Calculated properties

With r2SCAN, we obtain for ordered CuIn0.5Ga0.5O2 (space group C2/m) a lattice constant a of 11.62 angstrom, a cell parameter along the b axis of 3.127 angstrom and a c of 5.465 angstrom.

Calculations on Sb6Se2Te7 (space group C2/m) with r2SCAN+D3(BJ) yield a lattice constant a of 7.305 angstrom, a cell parameter along the b axis of 12.68 angstrom, a c of 10.48 angstrom, a density of 6.249 g/cm3, a ⟨dNN⟩ of 2.918 angstrom and a lattice parameter β (conventional cell) of 102.7 °.

With r2SCAN+D3(BJ), we obtain for ordered HfSSe0.5Te0.5 (space group P3m1) a lattice constant a of 3.736 angstrom and a c of 12.45 angstrom.

Calculations on CdAlGaS4 (space group P2) with PBE yield a lattice constant a of 5.639 angstrom, a cell parameter along the b axis of 10.30 angstrom and a c of 5.643 angstrom.

Calculations on ordered WSe0.5Te1.5 (space group P3m1) with rVV10 yield a lattice constant a of 3.542 angstrom and a c of 14.03 angstrom.

Calculations on ordered W0.75Mo0.25Te2 (space group Pm) with PBE+D3(BJ) yield a lattice constant a of 6.276 angstrom, a cell parameter along the b axis of 3.483 angstrom, a c of 13.55 angstrom, a density of 9.356 g/cm3, a ⟨dNN⟩ of 2.742 angstrom and a lattice parameter β (conventional cell) of 90.12 °.

Calculations on ordered Ge0.75Si0.25 (space group P63mc) with LDA yield a lattice constant a of 3.931 angstrom and a c of 12.88 angstrom.

Calculations on NiCu2 (space group Immm) with r2SCAN yield a lattice constant a of 2.497 angstrom, a cell parameter along the b axis of 3.534 angstrom, a c of 7.499 angstrom, a density of 9.323 g/cm3, a ⟨dNN⟩ of 2.486 angstrom and a shortest interatomic distance of 2.482 angstrom.

Calculations on gudmundite (FeSbS) with PBEsol yield a lattice constant a of 5.974 angstrom, a cell parameter along the b axis of 5.843 angstrom, a c of 5.960 angstrom, a density of 7.261 g/cm3, a ⟨dNN⟩ of 2.293 angstrom and a lattice parameter β (conventional cell) of 112.8 °. In the lab, it shows a = 6.049, b = 5.934, c = 6.051 Å (single crystal, single-crystal X-ray diffraction, on the paper's own axes) and a density of 6.72 g/cm³ (gudmundite, mineral, specific gravity).

With PBEsol, we obtain for FeCo2Ni (space group I-4m2) a lattice constant a of 3.490 angstrom, a c of 6.939 angstrom, a density of 9.135 g/cm3, a ⟨dNN⟩ of 2.460 angstrom and a shortest interatomic distance of 2.460 angstrom.

With PBE+D3(BJ), we obtain for Br on the S site (Br(S)) in Janus SnSSe (space group P3m1) (1 in 9) a lattice constant a of 3.769 angstrom, a c of 5.961 angstrom, an average distance from the impurity site to the 3 nearest atoms of 2.893 angstrom and a per-atom volume change ΔV/V0 of 2.235 %.

Calculations on ordered K0.5Na0.5I (space group R-3m) with PBEsol yield a lattice constant a of 4.719 angstrom and a c of 23.43 angstrom.

Calculations on rock-salt InP (space group Fm-3m) with PBEsol yield a lattice constant a of 5.451 angstrom, a density of 5.980 g/cm3, a ⟨dNN⟩ of 2.725 angstrom and a shortest interatomic distance of 2.725 angstrom. Experiment gives InP (F-43m) a density of 4.79 g/cm³ (300 K).

Calculations on Y on the Hf site (Y(Hf)) (site 1 of 2) in Hf2NbTi5Si8 (space group Pmm2) (1 in 4) with r2SCAN yield a lattice constant a of 3.639 angstrom, a cell parameter along the b axis of 7.530 angstrom, a c of 9.270 angstrom, an average distance from the impurity site to the 12 nearest atoms of 3.015 angstrom and a per-atom volume change ΔV/V0 of 1.810 %.

Calculations on Br on the S site (Br(S)) in NiPS (space group P213) (1 in 8) with PBE yield a lattice constant a of 5.597 angstrom, an average distance from the impurity site to the 4 nearest atoms of 2.457 angstrom and a per-atom volume change ΔV/V0 of 2.497 %.

With PBEsol, we obtain for Se substituting for As in Hg2AsI (space group R3m) (14.3% Se) a lattice constant a of 4.518 angstrom, a c of 22.85 angstrom, an average distance from the impurity site to the 4 nearest atoms of 2.702 angstrom and a per-atom volume change ΔV/V0 of 0.722 %.